Crystal & Space group & Case & Functional & Remark & Result & experiment \\
\hline
NiMoSi₄ & R3̄m & - & MACE-MPA-0 (machine-learned potential) & doubtful: it relaxed to a cell whose proportions differ from the given one's by over 8% & GH 67.78 GPa; Hill-averaged Young's modulus 177.2 GPa; elastic tensor component C11 203.3 GPa; elastic tensor component C12 134.7 GPa; elastic tensor component C13 97.36 GPa; elastic tensor component C33 327.3 GPa & - \\
wurtzite GaN & - & - & DFT-PBE & - & GH 104.2 GPa; Hill-averaged Young's modulus 260.1 GPa; elastic tensor component C11 323.7 GPa; elastic tensor component C12 113.2 GPa; elastic tensor component C13 80.15 GPa & shear modulus = 120 GPa (isotropic average), Young's modulus = 295 GPa (nanoindentation), C11 = 390 GPa (298 K), C12 = 145 GPa (298 K), C13 = 106 GPa (single crystal, 300 K) \\
Al₂GaP₃ & P3m1 & - & PET-MAD-S 1.6 (machine-learned potential) & - & GH 47.93 GPa; Hill-averaged Young's modulus 119.8 GPa; elastic tensor component C11 153.6 GPa; elastic tensor component C12 47.98 GPa; elastic tensor component C13 37.85 GPa; elastic tensor component C33 163.8 GPa & - \\
NbZrBa₂O₆ & P4/mmm & - & SevenNet-0 (machine-learned potential) & - & GH 74.81 GPa; Hill-averaged Young's modulus 192.6 GPa; elastic tensor component C11 271.8 GPa; elastic tensor component C12 88.28 GPa; elastic tensor component C13 90.32 GPa; elastic tensor component C33 276.8 GPa & - \\
Al₃NPAs & P3m1 & - & DFT-PBEsol & - & GH 39.01 GPa; Hill-averaged Young's modulus 102.8 GPa; elastic tensor component C11 137.0 GPa; elastic tensor component C12 69.64 GPa; elastic tensor component C13 56.91 GPa; elastic tensor component C33 214.2 GPa & - \\
PtNa₂H₆ & Fm3̄m & - & vdW-DF & - & GH 16.58 GPa; Hill-averaged Young's modulus 40.51 GPa; elastic tensor component C11 44.02 GPa; elastic tensor component C12 14.41 GPa; elastic tensor component C44 17.87 GPa & - \\
SnSc₂SiO₇ & Cm & - & SevenNet-l3i5 (machine-learned potential) & - & GH 48.11 GPa; Hill-averaged Young's modulus 127.0 GPa; Poisson's ratio (Hill) 0.320; speed of sound (longitudinal, polycrystalline) 6.778 km/s; transverse elastic wave velocity in the polycrystal 3.488 km/s; θD from elastic constants 490.7 K & - \\
GaAs & Pa3̄ & fixed InAs cell & PET-OMat-S (machine-learned potential) & - & GH 23.94 GPa; Hill-averaged Young's modulus 48.45 GPa; elastic tensor component C11 51.14 GPa; elastic tensor component C12 -0.77 GPa; elastic tensor component C44 22.69 GPa; Poisson's ratio (Hill) 0.012 & unstrained GaAs (F-43m): shear modulus = 46.6 GPa, Young's modulus = 124 GPa; unstrained GaAs (sphalerite, F-43m): Poisson's ratio = 0.29 \\
B4 MgS & - & - & DFT-PBE & - & GH 20.13 GPa; Hill-averaged Young's modulus 53.76 GPa; elastic tensor component C11 84.04 GPa; elastic tensor component C12 44.38 GPa; elastic tensor component C13 39.37 GPa & - \\
cubic HfSrO₃ & Pm3̄m & - & DFT-PBEsol & - & GH 105.7 GPa; Hill-averaged Young's modulus 264.2 GPa; elastic tensor component C11 375.5 GPa; elastic tensor component C12 76.33 GPa; elastic tensor component C44 83.51 GPa & HfSrO3 (orthorhombic perovskite, Pnma): shear modulus = 87.9 GPa (ceramic, 298 K, 91% dense, ultrasonic pulse-echo); HfSrO3 (perovskite, Pnma): Young's modulus = 220 GPa (polycrystal, 91% dense) \\
Zn₅HgS₆ & P3m1 & - & Stillinger-Weber (force field) & - & GH 22.78 GPa; Hill-averaged Young's modulus 62.26 GPa; elastic tensor component C11 106.2 GPa; elastic tensor component C12 59.38 GPa; elastic tensor component C13 62.97 GPa; elastic tensor component C33 120.4 GPa & - \\
HfGeSi & F222 & - & PET-OMat-S (machine-learned potential) & - & GH 84.11 GPa; Hill-averaged Young's modulus 205.7 GPa & - \\
GaHgTe₂ & R3̄m & - & PET-OMat-S (machine-learned potential) & - & GH 12.23 GPa; Hill-averaged Young's modulus 33.63 GPa; elastic tensor component C11 64.21 GPa; elastic tensor component C12 35.33 GPa; elastic tensor component C13 32.42 GPa; elastic tensor component C33 74.76 GPa & - \\
body-centered cubic Nb & - & - & GFN1-xTB (tight binding) & - & GH 33.68 GPa; Hill-averaged Young's modulus 90.96 GPa; elastic tensor component C11 142.1 GPa; elastic tensor component C12 80.98 GPa; elastic tensor component C44 35.95 GPa; Poisson's ratio (Hill) 0.350 & shear modulus = 37 GPa, Young's modulus = 103 GPa (bcc, 298 K), C11 = 247 GPa (bcc), C12 = 129 GPa (bcc), C44 = 28.7 GPa (bcc, 298 K), Poisson's ratio = 0.38 (annealed) \\
TaErC₂ & R3̄m & - & SevenNet-0 (machine-learned potential) & - & GH 100.3 GPa; Hill-averaged Young's modulus 256.7 GPa; elastic tensor component C11 310.6 GPa; elastic tensor component C12 106.3 GPa; elastic tensor component C13 145.2 GPa; elastic tensor component C33 346.6 GPa & - \\
Pd₃Na₂Se₄ & Fddd & - & PET-OMAD-S (machine-learned potential) & - & GH 8.28 GPa; Hill-averaged Young's modulus 22.51 GPa; Poisson's ratio (Hill) 0.359; speed of sound (longitudinal, polycrystalline) 2.572 km/s; transverse elastic wave velocity in the polycrystal 1.206 km/s; θD from elastic constants 144.1 K & - \\